Relaxed structures from a DFT study of interstitial Mn in Ga2O3 (R-3c)

They can include metastable forms and reference structures, such as a clean host or a free molecule. Learned potentials proposed many of the starting structures, and made any amorphous part.

A periodic cell (Ga32MnO48, charge +5, net moment 2 μB), relaxed in HSE06 with forces of up to 0.22 eV/Å left:
81
Lattice="-4.9855 -8.6352 0 -9.971 0 0 -4.9855 -2.8784 -8.9624" pbc="T T T"
Ga -14.937 -8.692 -8.598
Ga -9.917 -8.606 -8.616
Ga -12.498 -4.299 -8.622
O -11.729 -8.683 -7.904
O -14.118 -7.08 -7.898
O -11.532 -5.819 -7.901
O -13.907 -10.128 -7.768
O -8.95 -10.025 -7.834
O -16.656 -8.808 -7.844
O -9.187 -6.993 -7.753
O -6.626 -5.682 -7.778
O -14.263 -4.471 -7.768
O -9.073 -4.37 -7.786
O -6.713 -2.911 -7.775
O -11.759 -2.752 -7.829
Ga -7.431 -7.299 -7.066
Ga -10.063 -2.858 -7.09
Ga -4.909 -2.795 -7.073
Ga -12.457 -7.196 -6.816
Ga -7.488 -4.316 -6.632
Ga -17.45 -10.07 -6.403
Ga -12.475 -10.028 -6.342
Ga -14.896 -5.758 -6.35
Ga -9.994 -5.806 -6.347
O -10.711 -10.213 -5.659
O -15.938 -7.18 -5.656
O -15.668 -10.202 -5.636
O -13.214 -8.497 -5.55
O -8.22 -8.458 -5.606
O -10.701 -4.181 -5.642
O -13.475 -2.904 -5.612
O -10.952 -7.203 -5.548
O -13.205 -5.891 -5.549
O -5.935 -4.305 -5.452
O -8.27 -2.965 -5.461
O -8.243 -5.659 -5.441
Ga -14.948 -8.594 -4.77
Ga -9.97 -8.642 -4.769
Ga -12.441 -4.329 -4.767
Ga -10.012 -2.784 -4.259
Ga -7.48 -7.217 -4.184
Mn -7.405 -4.304 -4.156
Ga -4.914 -2.862 -4.187
Ga -12.453 -7.204 -4.031
O -6.458 -8.63 -3.415
O -9.202 -7.298 -3.359
O -9.02 -4.307 -3.364
O -4.007 -4.333 -3.37
O -11.694 -3.02 -3.424
O -9.176 -1.338 -3.372
O -4.219 -1.284 -3.409
O -11.47 -8.672 -3.324
O -14.21 -7.315 -3.324
O -6.726 -5.693 -3.288
O -11.666 -5.624 -3.324
O -6.605 -2.995 -3.294
Ga -2.471 -1.436 -2.759
Ga -4.981 -5.736 -2.477
Ga -7.479 -1.461 -2.481
Ga -9.986 -5.845 -2.424
Ga -12.44 -4.346 -1.958
Ga -9.986 -8.67 -1.948
Ga -14.93 -8.614 -1.95
O -8.212 -8.739 -1.204
O -3.271 -2.768 -1.205
O -10.907 -1.473 -1.203
O -13.219 -8.797 -1.092
O -10.7 -7.106 -1.074
O -5.742 -7.1 -1.065
O -13.434 -5.747 -1.096
O -10.716 -4.436 -1.101
O -8.255 -2.75 -1.075
O -5.935 -1.454 -1.067
O -8.48 -5.803 -1.042
O -5.674 -4.459 -1.031
Ga -7.455 -4.337 -0.629
Ga -12.463 -7.205 -0.325
Ga -7.467 -7.246 -0.295
Ga -9.995 -2.867 -0.291
Ga -4.933 -2.868 -0.293
Ga -2.475 -1.448 -0.116

A periodic cell (Ga32MnO48, charge +7), relaxed in HSE06:
81
Lattice="-4.9855 -8.6352 0 -9.971 0 0 -4.9855 -2.8784 -8.9624" pbc="T T T"
Ga -9.962 -8.667 -8.672
Ga -12.476 -4.318 -8.668
Ga -7.466 -4.301 -8.686
Ga -14.96 -8.63 -8.415
O -9.124 -7.087 -7.965
O -11.525 -5.829 -7.951
O -9.242 -4.371 -7.951
O -8.973 -10.072 -7.841
O -13.916 -10.043 -7.796
O -16.695 -8.828 -7.789
O -11.665 -8.723 -7.793
O -14.241 -7.028 -7.788
O -6.548 -5.731 -7.779
O -14.2 -4.462 -7.847
O -11.697 -2.812 -7.771
O -6.734 -2.734 -7.847
Ga -7.448 -7.257 -7.066
Ga -12.518 -7.186 -7.051
Ga -4.984 -2.878 -7.057
Ga -9.931 -2.824 -7.076
Ga -9.953 -5.771 -6.917
Ga -17.454 -10.08 -6.397
Ga -12.469 -10.083 -6.399
Ga -14.952 -5.753 -6.399
O -15.702 -10.251 -5.598
O -10.747 -10.248 -5.613
O -13.177 -8.481 -5.589
O -8.235 -8.45 -5.568
O -15.972 -7.185 -5.6
O -13.17 -5.919 -5.572
O -5.709 -4.187 -5.607
O -13.471 -2.856 -5.605
O -8.524 -2.905 -5.573
O -10.711 -7.073 -5.538
O -8.449 -5.748 -5.539
O -10.732 -4.499 -5.526
Ga -9.958 -8.757 -4.816
Ga -14.953 -8.634 -4.789
Ga -12.568 -4.281 -4.791
Ga -7.403 -4.247 -4.814
Mn -9.961 -5.754 -4.484
Ga -7.369 -7.24 -4.17
Ga -4.984 -2.878 -4.17
Ga -12.531 -7.262 -4.144
Ga -9.987 -2.757 -4.149
O -6.465 -8.661 -3.355
O -11.412 -8.611 -3.388
O -14.226 -7.328 -3.351
O -9.208 -7.014 -3.438
O -11.487 -5.767 -3.416
O -6.772 -5.597 -3.391
O -9.231 -4.439 -3.428
O -3.968 -4.334 -3.362
O -11.709 -3.065 -3.393
O -6.759 -3.035 -3.369
O -9.193 -1.268 -3.352
O -4.235 -1.266 -3.365
Ga -4.988 -5.764 -2.567
Ga -7.471 -1.43 -2.561
Ga -2.484 -1.434 -2.561
Ga -10.002 -5.746 -2.048
Ga -10.008 -8.693 -1.885
Ga -14.955 -8.64 -1.903
Ga -12.49 -4.259 -1.898
Ga -7.425 -4.329 -1.91
O -8.245 -8.705 -1.189
O -13.395 -5.785 -1.177
O -5.699 -4.493 -1.175
O -8.282 -2.793 -1.175
O -3.246 -2.692 -1.169
O -6.021 -1.474 -1.165
O -13.204 -8.788 -1.116
O -5.742 -7.057 -1.111
O -10.969 -1.444 -1.121
O -10.699 -7.147 -1.005
O -8.421 -5.691 -1.02
O -10.819 -4.429 -0.994
Ga -4.983 -2.888 -0.55
Ga -12.475 -7.221 -0.272
Ga -7.471 -7.2 -0.293
Ga -9.982 -2.849 -0.287

A periodic cell (Ga32MnO48, charge +7, net moment 2 μB), relaxed in HSE06 with forces of up to 0.13 eV/Å left:
81
Lattice="-4.9855 -8.6352 0 -9.971 0 0 -4.9855 -2.8784 -8.9624" pbc="T T T"
Ga -7.522 -4.239 -8.796
Ga -9.92 -8.696 -8.727
Ga -12.462 -4.347 -8.684
Ga -14.922 -8.625 -8.337
O -9.107 -7.132 -7.993
O -11.525 -5.847 -7.954
O -9.247 -4.393 -7.977
O -8.961 -10.081 -7.869
O -14.22 -4.493 -7.859
O -6.763 -2.724 -7.894
O -13.91 -10.07 -7.765
O -16.683 -8.83 -7.771
O -11.611 -8.618 -7.769
O -14.238 -7.006 -7.754
O -6.702 -5.746 -7.774
O -11.707 -2.844 -7.744
Ga -5.018 -2.883 -7.118
Ga -9.952 -2.883 -7.038
Ga -7.526 -7.347 -6.948
Ga -12.522 -7.092 -6.918
Ga -9.944 -5.786 -6.927
Ga -17.465 -10.117 -6.361
Ga -14.899 -5.765 -6.357
Ga -12.573 -10.144 -6.329
O -10.794 -10.17 -5.742
O -5.768 -4.215 -5.691
O -15.711 -10.254 -5.589
O -13.204 -8.468 -5.576
O -15.987 -7.163 -5.583
O -8.451 -5.799 -5.561
O -10.739 -4.437 -5.563
O -13.526 -2.873 -5.613
O -8.537 -2.943 -5.555
O -8.246 -8.501 -5.548
O -10.767 -7.081 -5.549
O -13.189 -5.904 -5.512
Ga -10.005 -8.736 -4.829
Ga -14.98 -8.645 -4.774
Ga -12.534 -4.258 -4.839
Ga -7.421 -4.286 -4.818
Mn -9.988 -5.751 -4.465
Ga -4.972 -2.887 -4.193
Ga -12.532 -7.245 -4.079
Ga -7.438 -7.241 -4.135
Ga -9.961 -2.772 -4.137
O -11.443 -8.622 -3.389
O -6.455 -8.626 -3.359
O -9.225 -7.076 -3.38
O -11.505 -5.722 -3.358
O -6.812 -5.589 -3.402
O -9.206 -4.429 -3.378
O -3.957 -4.341 -3.365
O -11.714 -3.015 -3.43
O -6.727 -3.03 -3.418
O -4.253 -1.273 -3.417
O -9.193 -1.249 -3.36
O -14.194 -7.263 -3.246
Ga -5.087 -5.714 -2.658
Ga -7.47 -1.445 -2.563
Ga -2.497 -1.402 -2.622
Ga -10.024 -8.664 -1.955
Ga -9.952 -5.745 -2
Ga -12.388 -4.187 -2.016
Ga -14.931 -8.624 -1.883
Ga -7.424 -4.33 -1.924
O -8.254 -8.73 -1.244
O -5.664 -4.505 -1.191
O -8.22 -2.789 -1.211
O -3.231 -2.702 -1.2
O -6.001 -1.461 -1.183
O -13.189 -8.789 -1.099
O -5.731 -7.023 -1.108
O -13.214 -5.775 -1.126
O -10.958 -1.445 -1.115
O -10.655 -7.147 -0.976
O -10.798 -4.377 -0.959
O -8.368 -5.687 -0.931
Ga -4.977 -2.878 -0.585
Ga -9.876 -2.813 -0.353
Ga -7.481 -7.274 -0.343
Ga -12.372 -7.338 -0.174

A periodic cell (Ga32MnO48, charge +6, net moment 1 μB), relaxed in HSE06 with forces of up to 0.18 eV/Å left:
81
Lattice="-4.9855 -8.6352 0 -9.971 0 0 -4.9855 -2.8784 -8.9624" pbc="T T T"
Ga -14.935 -8.697 -8.601
Ga -9.916 -8.602 -8.596
Ga -12.503 -4.3 -8.626
O -11.731 -8.678 -7.907
O -14.102 -7.095 -7.908
O -11.545 -5.837 -7.918
O -13.897 -10.134 -7.771
O -8.95 -10.029 -7.843
O -16.646 -8.816 -7.832
O -9.192 -6.98 -7.758
O -6.622 -5.686 -7.773
O -14.271 -4.48 -7.766
O -9.069 -4.372 -7.771
O -6.715 -2.914 -7.766
O -11.767 -2.755 -7.831
Ga -7.437 -7.308 -7.096
Ga -10.073 -2.858 -7.105
Ga -4.902 -2.795 -7.08
Ga -12.458 -7.199 -6.796
Ga -7.48 -4.335 -6.633
Ga -17.45 -10.083 -6.406
Ga -12.468 -10.023 -6.355
Ga -14.893 -5.764 -6.357
Ga -9.999 -5.8 -6.349
O -10.718 -10.228 -5.658
O -15.662 -10.198 -5.645
O -8.25 -8.471 -5.635
O -15.956 -7.164 -5.629
O -10.698 -4.171 -5.641
O -13.478 -2.911 -5.613
O -13.211 -8.504 -5.546
O -10.954 -7.199 -5.543
O -13.21 -5.895 -5.543
O -8.249 -5.653 -5.419
O -5.947 -4.314 -5.421
O -8.242 -2.984 -5.423
Ga -10.003 -8.658 -4.77
Ga -14.943 -8.591 -4.763
Ga -12.443 -4.333 -4.764
Ga -10.05 -2.763 -4.256
Ga -7.534 -7.301 -4.249
Mn -7.45 -4.234 -4.186
Ga -4.909 -2.862 -4.192
Ga -12.447 -7.2 -4.029
O -6.471 -8.63 -3.423
O -9.199 -7.294 -3.364
O -6.68 -5.68 -3.355
O -9.031 -4.279 -3.356
O -4.006 -4.332 -3.362
O -11.711 -3.017 -3.418
O -9.187 -1.328 -3.376
O -4.224 -1.28 -3.412
O -11.471 -8.667 -3.321
O -14.203 -7.308 -3.316
O -11.661 -5.618 -3.319
O -6.622 -2.991 -3.299
Ga -2.481 -1.433 -2.739
Ga -7.49 -1.448 -2.471
Ga -9.986 -5.849 -2.414
Ga -4.87 -5.742 -2.41
Ga -14.939 -8.616 -1.953
Ga -12.411 -4.326 -1.954
Ga -9.987 -8.676 -1.948
O -8.213 -8.74 -1.206
O -3.268 -2.763 -1.206
O -10.917 -1.471 -1.208
O -13.225 -8.797 -1.092
O -10.686 -7.105 -1.066
O -5.736 -7.086 -1.083
O -8.431 -5.792 -1.091
O -13.403 -5.729 -1.068
O -10.7 -4.443 -1.09
O -8.26 -2.756 -1.091
O -5.941 -1.456 -1.061
O -5.681 -4.47 -1.046
Ga -7.453 -4.322 -0.554
Ga -12.453 -7.214 -0.319
Ga -7.465 -7.245 -0.306
Ga -9.989 -2.859 -0.306
Ga -4.937 -2.877 -0.313
Ga -2.481 -1.444 -0.114

A periodic cell (Ga32MnO48, charge +7), relaxed in HSE06 with forces of up to 0.12 eV/Å left:
81
Lattice="-4.9855 -8.6352 0 -9.971 0 0 -4.9855 -2.8784 -8.9624" pbc="T T T"
Ga -12.531 -4.445 -8.767
Ga -7.547 -4.209 -8.782
Ga -10.098 -8.693 -8.616
Ga -14.975 -8.667 -8.342
O -9.152 -7.145 -7.995
O -11.552 -5.878 -7.978
O -9.264 -4.392 -7.951
O -8.982 -10.065 -7.871
O -14.238 -4.523 -7.878
O -6.75 -2.743 -7.854
O -13.952 -10.092 -7.759
O -14.293 -7.033 -7.775
O -6.724 -5.739 -7.786
O -11.65 -2.953 -7.813
O -16.739 -8.847 -7.748
O -11.733 -8.748 -7.732
Ga -4.99 -2.911 -7.109
Ga -7.553 -7.301 -6.956
Ga -12.546 -7.201 -7.028
Ga -9.999 -5.795 -6.925
Ga -9.853 -2.899 -6.923
Ga -12.445 -10.075 -6.386
Ga -17.471 -9.992 -6.288
Ga -14.881 -5.789 -6.349
O -13.385 -2.896 -5.772
O -5.723 -4.229 -5.674
O -15.715 -10.265 -5.597
O -10.706 -10.264 -5.606
O -13.209 -8.475 -5.551
O -15.983 -7.178 -5.587
O -13.152 -5.922 -5.563
O -8.429 -5.784 -5.564
O -10.712 -4.42 -5.576
O -8.261 -8.447 -5.521
O -10.746 -7.08 -5.539
O -8.478 -2.884 -5.529
Ga -12.524 -4.272 -4.859
Ga -14.968 -8.654 -4.777
Ga -10.01 -8.723 -4.781
Ga -7.396 -4.268 -4.823
Mn -9.961 -5.746 -4.465
Ga -5.014 -2.86 -4.184
Ga -12.533 -7.232 -4.131
Ga -7.419 -7.213 -4.112
Ga -9.954 -2.769 -4.096
O -11.442 -8.604 -3.368
O -6.451 -8.618 -3.363
O -9.229 -7.073 -3.366
O -11.507 -5.71 -3.38
O -6.797 -5.579 -3.398
O -9.204 -4.415 -3.376
O -3.972 -4.302 -3.418
O -11.719 -2.997 -3.434
O -6.749 -3.032 -3.38
O -4.233 -1.273 -3.394
O -9.21 -1.233 -3.345
O -14.169 -7.234 -3.224
Ga -5.071 -5.695 -2.611
Ga -7.48 -1.429 -2.594
Ga -2.493 -1.382 -2.591
Ga -10.02 -5.76 -2.005
Ga -12.424 -4.163 -2.041
Ga -10.028 -8.664 -1.906
Ga -14.961 -8.602 -1.874
Ga -7.465 -4.349 -1.93
O -8.262 -8.692 -1.205
O -13.282 -5.761 -1.248
O -5.707 -4.506 -1.185
O -8.276 -2.794 -1.222
O -3.256 -2.693 -1.189
O -6.02 -1.465 -1.169
O -13.216 -8.79 -1.084
O -5.76 -7.025 -1.092
O -10.987 -1.438 -1.119
O -8.455 -5.682 -0.97
O -10.862 -4.388 -0.966
O -10.738 -7.159 -0.933
Ga -4.993 -2.903 -0.58
Ga -9.943 -2.843 -0.356
Ga -7.5 -7.19 -0.273
Ga -12.516 -7.252 -0.23

A periodic cell (Ga32MnO48, charge +3, net moment 4 μB), relaxed in HSE06:
81
Lattice="-4.9855 -8.6352 0 -9.971 0 0 -4.9855 -2.8784 -8.9624" pbc="T T T"
Ga -9.983 -8.663 -8.683
Ga -12.484 -4.312 -8.682
Ga -7.465 -4.305 -8.694
Ga -14.965 -8.618 -8.424
O -9.158 -7.073 -7.968
O -9.246 -4.369 -7.961
O -11.517 -5.806 -7.942
O -13.95 -10.053 -7.787
O -8.993 -10.075 -7.83
O -16.711 -8.789 -7.78
O -11.681 -8.736 -7.791
O -14.211 -7.038 -7.78
O -6.513 -5.736 -7.83
O -14.195 -4.453 -7.841
O -11.711 -2.79 -7.792
O -6.741 -2.742 -7.839
Ga -12.481 -7.189 -7.009
Ga -7.466 -7.192 -7.031
Ga -4.992 -2.884 -7.044
Ga -9.961 -2.844 -7.039
Ga -9.941 -5.75 -6.884
Ga -17.468 -10.073 -6.401
Ga -12.466 -10.077 -6.407
Ga -14.946 -5.754 -6.412
O -8.278 -5.814 -5.688
O -15.713 -10.245 -5.594
O -10.748 -10.232 -5.597
O -13.194 -8.488 -5.574
O -8.247 -8.477 -5.572
O -15.948 -7.196 -5.596
O -10.8 -7.106 -5.574
O -13.193 -5.908 -5.561
O -10.737 -4.388 -5.561
O -5.707 -4.186 -5.613
O -13.465 -2.857 -5.59
O -8.501 -2.9 -5.583
Ga -9.979 -8.714 -4.801
Ga -14.961 -8.641 -4.774
Ga -12.552 -4.287 -4.774
Ga -7.411 -4.29 -4.844
Mn -9.983 -5.758 -4.478
Ga -7.413 -7.229 -4.183
Ga -5.005 -2.875 -4.182
Ga -9.986 -2.802 -4.155
Ga -12.555 -7.227 -4.112
O -6.5 -8.659 -3.367
O -11.464 -8.616 -3.374
O -9.228 -7.128 -3.395
O -6.772 -5.608 -3.395
O -9.165 -4.41 -3.383
O -4.017 -4.32 -3.361
O -11.718 -3.039 -3.384
O -6.771 -3.028 -3.382
O -9.217 -1.284 -3.359
O -4.252 -1.272 -3.363
O -14.259 -7.33 -3.344
O -11.687 -5.702 -3.269
Ga -2.498 -1.443 -2.556
Ga -5.019 -5.762 -2.545
Ga -7.5 -1.44 -2.549
Ga -10.024 -5.766 -2.073
Ga -10.004 -8.673 -1.918
Ga -14.973 -8.632 -1.912
Ga -12.5 -4.324 -1.925
Ga -7.485 -4.327 -1.947
O -8.255 -8.726 -1.164
O -5.754 -4.478 -1.176
O -8.284 -2.781 -1.165
O -3.254 -2.727 -1.177
O -6.014 -1.463 -1.169
O -13.224 -8.774 -1.117
O -5.769 -7.063 -1.116
O -13.453 -5.78 -1.126
O -10.972 -1.441 -1.126
O -10.72 -7.147 -0.996
O -8.449 -5.71 -1.014
O -10.808 -4.443 -0.988
Ga -5.001 -2.899 -0.532
Ga -12.5 -7.211 -0.262
Ga -7.481 -7.204 -0.275
Ga -9.982 -2.853 -0.273

A periodic cell (Ga32MnO48, charge +2, net moment 1 μB), relaxed in HSE06 with forces of up to 0.25 eV/Å left:
81
Lattice="-4.9855 -8.6352 0 -9.971 0 0 -4.9855 -2.8784 -8.9624" pbc="T T T"
Ga -9.975 -8.651 -8.68
Ga -12.474 -4.306 -8.681
Ga -7.462 -4.316 -8.68
Ga -14.955 -8.636 -8.496
O -9.171 -7.066 -7.918
O -11.504 -5.795 -7.917
O -9.236 -4.408 -7.915
O -13.953 -10.073 -7.812
O -8.986 -10.072 -7.846
O -16.7 -8.784 -7.811
O -11.69 -8.748 -7.816
O -14.212 -7.049 -7.811
O -6.518 -5.753 -7.817
O -14.197 -4.452 -7.844
O -11.701 -2.771 -7.815
O -6.727 -2.748 -7.845
Ga -12.481 -7.198 -7.012
Ga -7.469 -7.214 -7.013
Ga -9.96 -2.862 -7.013
Ga -4.984 -2.88 -7.033
Ga -9.971 -5.758 -6.775
Ga -17.455 -10.085 -6.415
Ga -12.453 -10.078 -6.415
Ga -14.959 -5.749 -6.415
O -15.709 -10.219 -5.599
O -10.729 -10.226 -5.602
O -13.212 -8.503 -5.599
O -8.227 -8.499 -5.603
O -15.947 -7.195 -5.599
O -10.879 -7.176 -5.569
O -13.21 -5.901 -5.603
O -8.283 -5.84 -5.57
O -10.74 -4.264 -5.565
O -5.725 -4.186 -5.6
O -13.456 -2.871 -5.6
O -8.471 -2.881 -5.601
Ga -9.954 -8.696 -4.791
Ga -14.956 -8.637 -4.775
Ga -12.52 -4.307 -4.788
Ga -7.435 -4.277 -4.788
Mn -9.97 -5.758 -4.481
Ga -12.505 -7.239 -4.173
Ga -7.421 -7.21 -4.173
Ga -4.985 -2.88 -4.186
Ga -9.986 -2.82 -4.17
O -11.469 -8.635 -3.36
O -6.484 -8.646 -3.361
O -14.215 -7.33 -3.361
O -9.2 -7.252 -3.396
O -11.657 -5.676 -3.391
O -6.73 -5.615 -3.358
O -9.062 -4.341 -3.393
O -3.994 -4.321 -3.362
O -11.714 -3.017 -3.359
O -6.728 -3.013 -3.363
O -9.211 -1.291 -3.359
O -4.232 -1.298 -3.363
Ga -4.981 -5.767 -2.546
Ga -7.488 -1.438 -2.546
Ga -2.485 -1.431 -2.546
Ga -9.97 -5.759 -2.186
Ga -9.981 -8.654 -1.949
Ga -14.956 -8.637 -1.929
Ga -12.472 -4.302 -1.948
Ga -7.46 -4.319 -1.95
O -5.729 -4.468 -1.151
O -3.24 -2.732 -1.15
O -13.214 -8.768 -1.117
O -8.24 -8.745 -1.147
O -5.743 -7.064 -1.117
O -13.423 -5.763 -1.144
O -8.25 -2.769 -1.146
O -10.955 -1.444 -1.115
O -5.988 -1.444 -1.149
O -10.705 -7.108 -1.046
O -8.436 -5.722 -1.044
O -10.769 -4.45 -1.044
Ga -4.985 -2.881 -0.466
Ga -12.478 -7.2 -0.281
Ga -7.467 -7.211 -0.281
Ga -9.965 -2.865 -0.282

A periodic cell (Ga32MnO48, charge +2, net moment 5 μB), relaxed in HSE06:
81
Lattice="-4.9855 -8.6352 0 -9.971 0 0 -4.9855 -2.8784 -8.9624" pbc="T T T"
Ga -9.976 -8.657 -8.69
Ga -12.477 -4.303 -8.69
Ga -7.457 -4.314 -8.69
Ga -14.955 -8.635 -8.426
O -9.161 -7.074 -7.955
O -11.516 -5.8 -7.956
O -9.232 -4.394 -7.953
O -13.961 -10.085 -7.784
O -8.991 -10.068 -7.838
O -16.707 -8.771 -7.782
O -11.689 -8.766 -7.824
O -14.198 -7.048 -7.782
O -6.502 -5.742 -7.826
O -14.191 -4.449 -7.837
O -11.718 -2.761 -7.824
O -6.728 -2.754 -7.837
Ga -12.453 -7.209 -7.009
Ga -7.472 -7.183 -7.009
Ga -9.985 -2.88 -7.009
Ga -4.985 -2.88 -7.042
Ga -9.97 -5.756 -6.862
Ga -17.456 -10.065 -6.408
Ga -12.469 -10.088 -6.408
Ga -14.942 -5.758 -6.408
O -10.885 -7.196 -5.665
O -8.268 -5.833 -5.665
O -10.76 -4.251 -5.667
O -15.712 -10.217 -5.585
O -10.744 -10.236 -5.606
O -13.212 -8.505 -5.585
O -8.244 -8.48 -5.575
O -15.945 -7.193 -5.584
O -13.189 -5.896 -5.575
O -5.708 -4.193 -5.605
O -13.46 -2.851 -5.604
O -8.479 -2.903 -5.573
Ga -9.982 -8.707 -4.81
Ga -14.956 -8.637 -4.771
Ga -12.517 -4.276 -4.808
Ga -7.412 -4.294 -4.809
Mn -9.97 -5.758 -4.481
Ga -12.528 -7.222 -4.153
Ga -7.423 -7.24 -4.153
Ga -4.984 -2.879 -4.19
Ga -9.959 -2.81 -4.151
O -6.481 -8.666 -3.357
O -11.462 -8.614 -3.388
O -14.232 -7.323 -3.356
O -6.752 -5.62 -3.386
O -3.996 -4.324 -3.377
O -11.696 -3.036 -3.387
O -6.728 -3.011 -3.376
O -9.197 -1.28 -3.355
O -4.229 -1.299 -3.376
O -9.181 -7.265 -3.295
O -11.673 -5.683 -3.296
O -9.056 -4.321 -3.297
Ga -4.998 -5.759 -2.554
Ga -2.484 -1.451 -2.553
Ga -7.471 -1.428 -2.553
Ga -9.97 -5.76 -2.099
Ga -9.955 -8.636 -1.953
Ga -12.469 -4.333 -1.952
Ga -7.487 -4.308 -1.953
Ga -14.956 -8.637 -1.92
O -5.743 -4.468 -1.179
O -3.234 -2.745 -1.179
O -5.98 -1.432 -1.178
O -13.212 -8.763 -1.125
O -8.222 -8.755 -1.137
O -5.75 -7.068 -1.124
O -13.438 -5.774 -1.136
O -8.251 -2.75 -1.137
O -10.949 -1.449 -1.124
O -10.708 -7.122 -1.008
O -8.424 -5.716 -1.006
O -10.78 -4.442 -1.006
Ga -4.986 -2.882 -0.536
Ga -12.484 -7.203 -0.272
Ga -7.463 -7.213 -0.272
Ga -9.964 -2.86 -0.272

A periodic cell (Ga32MnO48, charge +7), relaxed in DD-RSH-CAM with forces of up to 0.13 eV/Å left:
81
Lattice="-4.9855 -8.6352 0 -9.971 0 0 -4.9855 -2.8784 -8.9624" pbc="T T T"
Ga -9.954 -8.67 -8.679
Ga -12.473 -4.315 -8.67
Ga -7.471 -4.3 -8.693
Ga -14.958 -8.63 -8.422
O -9.127 -7.085 -7.961
O -11.522 -5.826 -7.946
O -14.202 -4.46 -7.85
O -9.243 -4.376 -7.946
O -8.969 -10.073 -7.841
O -13.914 -10.04 -7.796
O -16.691 -8.831 -7.791
O -11.663 -8.717 -7.797
O -14.246 -7.026 -7.787
O -6.551 -5.735 -7.784
O -11.692 -2.812 -7.777
O -6.731 -2.73 -7.846
Ga -7.447 -7.267 -7.067
Ga -9.929 -2.82 -7.077
Ga -12.525 -7.181 -7.048
Ga -4.981 -2.875 -7.047
Ga -9.954 -5.773 -6.917
Ga -17.452 -10.088 -6.404
Ga -12.469 -10.082 -6.401
Ga -14.963 -5.749 -6.402
O -15.701 -10.253 -5.597
O -10.745 -10.238 -5.611
O -13.18 -8.478 -5.592
O -8.229 -8.452 -5.572
O -15.975 -7.184 -5.603
O -13.181 -5.917 -5.572
O -5.719 -4.183 -5.605
O -13.472 -2.86 -5.602
O -8.525 -2.898 -5.577
O -10.708 -7.066 -5.529
O -8.472 -5.736 -5.527
O -10.73 -4.515 -5.513
Ga -9.948 -8.751 -4.804
Ga -14.955 -8.636 -4.785
Ga -12.575 -4.283 -4.782
Ga -7.41 -4.239 -4.804
Mn -9.965 -5.754 -4.482
Ga -12.526 -7.272 -4.156
Ga -7.364 -7.236 -4.178
Ga -4.983 -2.876 -4.176
Ga -9.994 -2.761 -4.158
O -6.467 -8.656 -3.358
O -11.414 -8.618 -3.384
O -14.22 -7.331 -3.355
O -9.213 -7 -3.449
O -11.467 -5.779 -3.431
O -6.761 -5.599 -3.39
O -9.233 -4.447 -3.433
O -3.965 -4.332 -3.359
O -11.713 -3.062 -3.39
O -6.758 -3.037 -3.369
O -9.194 -1.277 -3.353
O -4.237 -1.262 -3.364
Ga -4.978 -5.767 -2.563
Ga -7.471 -1.434 -2.559
Ga -2.487 -1.427 -2.556
Ga -9.994 -5.746 -2.045
Ga -10.011 -8.698 -1.884
Ga -14.958 -8.643 -1.915
Ga -12.492 -4.25 -1.896
Ga -7.418 -4.336 -1.913
O -8.249 -8.706 -1.183
O -13.391 -5.782 -1.176
O -5.695 -4.492 -1.175
O -8.28 -2.8 -1.167
O -3.25 -2.688 -1.17
O -6.025 -1.478 -1.166
O -13.208 -8.788 -1.116
O -5.739 -7.058 -1.109
O -10.971 -1.444 -1.121
O -10.698 -7.143 -1.012
O -8.421 -5.693 -1.02
O -10.814 -4.432 -0.999
Ga -4.983 -2.887 -0.54
Ga -12.471 -7.22 -0.267
Ga -7.471 -7.203 -0.291
Ga -9.988 -2.848 -0.281

A periodic cell (Ga32MnO48, charge +7, net moment 6 μB), relaxed in DD-RSH-CAM with forces of up to 0.13 eV/Å left:
81
Lattice="-4.9855 -8.6352 0 -9.971 0 0 -4.9855 -2.8784 -8.9624" pbc="T T T"
Ga -9.937 -8.696 -8.743
Ga -7.495 -4.317 -8.691
Ga -12.477 -4.258 -8.602
Ga -14.929 -8.642 -8.377
O -9.142 -7.109 -8.022
O -11.59 -5.815 -7.982
O -9.267 -4.392 -7.974
O -8.965 -10.064 -7.879
O -6.761 -2.707 -7.867
O -13.896 -10.058 -7.768
O -16.684 -8.818 -7.783
O -11.619 -8.567 -7.754
O -14.253 -7.029 -7.768
O -6.578 -5.734 -7.762
O -14.217 -4.463 -7.841
O -11.682 -2.793 -7.734
Ga -7.478 -7.255 -7.05
Ga -5.005 -2.85 -7.077
Ga -9.987 -5.784 -6.951
Ga -9.928 -2.862 -7.026
Ga -12.583 -7.047 -6.914
Ga -17.441 -10.057 -6.354
Ga -15.015 -5.722 -6.371
Ga -12.548 -10.123 -6.338
O -10.784 -10.154 -5.694
O -15.684 -10.228 -5.57
O -13.194 -8.459 -5.56
O -8.239 -8.452 -5.591
O -15.977 -7.174 -5.57
O -10.775 -7.054 -5.572
O -8.467 -5.766 -5.588
O -10.747 -4.425 -5.57
O -5.736 -4.138 -5.6
O -8.532 -2.913 -5.558
O -13.493 -2.827 -5.615
O -13.238 -5.882 -5.532
Ga -12.551 -4.245 -4.854
Ga -9.97 -8.708 -4.823
Ga -7.433 -4.273 -4.845
Ga -14.966 -8.622 -4.75
Mn -9.976 -5.739 -4.488
Ga -7.42 -7.268 -4.184
Ga -4.983 -2.876 -4.205
Ga -12.522 -7.22 -4.11
Ga -9.968 -2.769 -4.138
O -11.413 -8.584 -3.395
O -9.21 -7.075 -3.425
O -11.494 -5.724 -3.385
O -6.781 -5.615 -3.443
O -9.182 -4.436 -3.4
O -3.948 -4.34 -3.368
O -11.708 -3.007 -3.43
O -6.768 -3.038 -3.363
O -4.252 -1.269 -3.401
O -6.444 -8.641 -3.349
O -9.16 -1.311 -3.276
O -14.173 -7.295 -3.248
Ga -5.063 -5.737 -2.688
Ga -7.395 -1.371 -2.617
Ga -2.487 -1.407 -2.565
Ga -12.365 -4.191 -2.05
Ga -9.946 -5.791 -2.031
Ga -7.408 -4.443 -2.02
Ga -14.923 -8.659 -1.86
Ga -10.007 -8.705 -1.927
O -8.259 -8.777 -1.213
O -5.677 -4.527 -1.222
O -3.225 -2.73 -1.203
O -6.039 -1.501 -1.186
O -13.165 -8.826 -1.078
O -5.722 -7.042 -1.103
O -13.2 -5.789 -1.138
O -8.364 -2.964 -1.146
O -10.969 -1.451 -1.097
O -10.649 -7.176 -0.986
O -8.348 -5.744 -0.978
O -10.79 -4.457 -1.013
Ga -4.966 -2.908 -0.61
Ga -7.483 -7.331 -0.353
Ga -12.364 -7.322 -0.163
Ga -10.113 -2.876 -0.161
